Debye temperature: calculated and measured

Mo6Co6C (Fd-3m): lab: 481 K (calorimetric, T^3 term of low-temperature specific heat) | calculated: r2SCAN 460 K
La6Ni6P17 (I-43m): lab: 380 K (polycrystal, calorimetric, adiabatic calorimetry) | calculated: r2SCAN 434 K
PdPb2 (I4/mcm): lab: 152 K (calorimetric, low-temperature specific heat); 147 K (single crystal, calorimetric, normal-state low-temperature specific heat) | calculated: LDA 161 K; revTPSS 166 K; PBEsol 156 K; HSE06 149 K; r2SCAN 146.1 K
NiAs-type PtBi (P63/mmc): lab: 158 K (from the low-temperature heat capacity, on a single crystal); 157.6 K (single crystal, calorimetric, T^3 term of the low-temperature heat capacity in 0.1 T) | calculated: PBEsol 177.5 K; r2SCAN 175 K; PBE 169.2 K; optB88-vdW 165.8 K; PET-OMat-S (machine-learned potential) 171.1 K
LuIn3 (Pm-3m): lab: 151 K (AuCu3 type, single crystal, Bloch-Grüneisen fit to resistivity) | calculated: CHGNet 0.3.0 (machine-learned potential) 92.45 K; LDA 218.8 K; PBEsol 204.9 K; r2SCAN 200.6 K; r2SCAN+SOC 201.1 K
CaIrO3 (Cmcm): lab: 433 K (polycrystal, calorimetric, Cp/T against T^2 below 14 K) | calculated: r2SCAN 469 K
BaSnS2 (P21/c): lab: 198 K (monoclinic, powder, calorimetric, heat capacity) | calculated: r2SCAN+rVV10 209 K
FeGa3 (P42/mnm): lab: 382 K (single crystal, calorimetric, T^3 term of heat capacity below 3 K) | calculated: PBE 406 K; r2SCAN 429 K; HSE06 446 K; PBE0 450 K; LAK 437 K
KFe2As2 (I4/mmm): lab: 224 K (single crystal, calorimetric, relaxation calorimetry) | calculated: r2SCAN 264 K
IrGe4 (P3121): lab: 357.8 K (calorimetric, low-temperature specific heat); 362 K (single crystal, calorimetric, low-temperature specific heat) | calculated: r2SCAN 351 K
Sr2Ti2Sb2OF2 (I4/mmm): lab: 249 K (calorimetric, low-temperature heat capacity fit) | calculated: r2SCAN 352 K
rock-salt CaO: lab: 674.9 K (rock salt, 298 K, from elastic constants, Hill average, pulse ultrasonics); 654 K (lime, polycrystal, 298 K, from elastic constants, 98% dense); 673 K (rock salt, 298 K, from elastic constants, Hill average, pulse ultrasonics) | calculated: PBE0 672 K; LDA 691.4 K; PBE 646.6 K; PBEsol 667.6 K; r2SCANh 682 K